Si, doped with 10^20.4 cm⁻³ Cd, grown at 650 °C | r2SCAN (remark: an upper limit) | log10 of the solubility limit in cm⁻³: 10.00
Ag-doped SnS (10^19.1 cm⁻³) grown at 300 °C with an anion share of 1 | HSE (33% exact exchange) with charged-cell correction | acceptor binding energy: 0.00141 eV
LuAu2In in Fm-3m, (110) surface | r2SCAN | surface energy σ: 1.1 J/m^2
Cu2O grown in a hydrogen ambient (10^−1 bar, 600 °C, anion share 0) with K at a doping level of 10^18 cm⁻³ and given a post-growth anneal at 400 °C | r2SCAN (remark: hydrogen from H2 or its compound with the anion, whichever gives it the lower chemical potential) | acceptor binding energy: 0.145 eV | base-10 logarithm of the compensating charge per cubic centimeter: 13.69
spinel Lu2CdSe4 | r2SCAN+rVV10 | density ρ: 6.80 g/cm^3 | signed distance to the hull of all other phases (positive above): -5 meV per atom | E_coh: 4.75 eV per atom [lab value: density = 6.76 g/cm³ (spinel, X-ray density)]
tetragonal Pd6P in P4/mmm, (201) slab | r2SCAN | surface energy σ: 1.6 J/m^2
cubic RbKI2 in Fm-3m | DD-RSH-CAM with spin-orbit coupling | calculated excess of the smallest direct bandgap over the fundamental bandgap at the DD-RSH-CAM level: 0.07 eV
hcp elemental ruthenium in P63/mmc | PBE | V/N: 14 A^3/atom [lab value: volume = 13.57 Å³/atom (diffraction)]